At the optB88-vdW level, Mo (Im-3m) shows a longitudinal speed of sound of 6.42 km/s, a transverse speed of sound of 3.38 km/s and a Debye temperature of 447 K. Measurements on it find a longitudinal speed of sound of 6250 m/s (298 K), a transverse speed of sound of 3.35 km/s (polycrystal, 295 K) and a Debye temperature of 450 K (compiled low-temperature limit).

According to r²SCAN+D4, zincblende HgSe (F-43m) has a bulk modulus of 52 GPa. Experiment gives it a bulk modulus of 50 GPa.

According to r²SCAN, BeAl6O10 (P21/c) has a lattice constant a of 8.923 Å, a lattice constant b of 13.818 Å, a lattice constant c of 9.552 Å and a cell angle β of 90.03 degrees.

At the vdW-DF2 level, CaB3O3(OH)5·4H2O (P21/c) shows a lattice constant a of 8.552 Å, a lattice constant b of 12.300 Å, a lattice constant c of 10.774 Å and a cell angle β of 114.41 degrees.

According to GGA-PBEsol, parascandolaite (MgKF3) has a highest phonon at Γ with LO-TO splitting of 552 cm⁻¹.

At the G0W0 from r²SCAN level, CdSr2Ge2OS6 (P-421m) (structure relaxed at the r²SCAN level) shows a calculated band gap of 4.37 eV. Experiment gives it a band gap of 2.95 eV (tetragonal).

At the RPBE level, cubic Lu2O3 shows an elastic constant C33 of 216 GPa, an elastic constant C44 of 72.9 GPa and an elastic constant C66 of 72.9 GPa.

According to r²SCAN, ferrosilite (FeSiO3) (Pbca) has a cohesive energy of 5.89 eV per atom.